First-principles data

Q: What does r2SCAN+rVV10, from the optical spectrum give for Li12Mg4Pd5Ge5Te3 in R3m, #160?
A: The ħω_p (Drude) is 3.46 eV.

Q: What does r2SCAN, from the optical spectrum give for Tb7P2S6 in Fm-3m?
A: The ħω_p (Drude) is 4.32 eV.

Task: estimate the r2SCAN, from the optical spectrum result for KTlPb in P4/nmm.
Answer: ħω_p (Drude) 3.34 eV

Q: What does r2SCAN, from the optical spectrum give for Mg2Al3Si5 in Pm, #6?
A: The ħω_p (Drude) is 3.64 eV.

Q: What does r2SCAN, from the optical spectrum give for SrNd3Te4 in Pm-3m, #221?
A: The ħω_p (Drude) is 4.79 eV.

Q: What does r2SCAN+rVV10, from the optical spectrum give for Li17Mg5Pd7Ge7Te4 in R3m, #160 (wavelength: 633, thickness: 10)?
A: The ħω_p (Drude) is 3.57 eV.

Q: What does r2SCAN+rVV10, from the optical spectrum give for Pt2S5 in Pmmm, #47?
A: The ħω_p (Drude) is 3.37 eV.

Task: estimate the PBEsol, from the optical spectrum result for MgPt2Al4 in R-3m, #166 (wavelength: 800, thickness: 10).
Answer: ħω_p (Drude) 6.77 eV

Task: estimate the r2SCAN, from the optical spectrum result for La2BiHfO4 in P4/mmm.
Answer: ħω_p (Drude) 3.89 eV

Q: What does r2SCAN, from the optical spectrum give for Na4Li2GeSbS2 in I4/mmm?
A: The ħω_p (Drude) is 4.82 eV.

Task: estimate the r2SCAN+rVV10, from the optical spectrum result for NaSc3S4 in R-3m.
Answer: ħω_p (Drude) 3.55 eV

Q: What does r2SCAN, from the optical spectrum give for In3O4 in Fd-3m, #227?
A: The ħω_p (Drude) is 3.08 eV.

Measurements on TaSe2 (P63/mmc) find a plasma energy of 0.746 eV (single crystal, along c, polarised reflectivity).
Q: What does r2SCAN, from the optical spectrum give for TaSe2 (tantalum diselenide) in R-3m, #166?
A: The ħω_p (Drude) is 4.21 eV.

Task: estimate the r2SCAN+rVV10, from the optical spectrum result for Cu3ZnTe4 in I-42m, #121.
Answer: ħω_p (Drude) 4.16 eV

Task: estimate the r2SCAN, from the optical spectrum result for ordered Sr0.5Ca0.5NiH3 in P4/nmm, #129.
Answer: ħω_p (Drude) 4.08 eV

Task: estimate the r2SCAN, from the optical spectrum result for Mo6O3Br8 in Pm-3m, #221.
Answer: ħω_p (Drude) 1.18 eV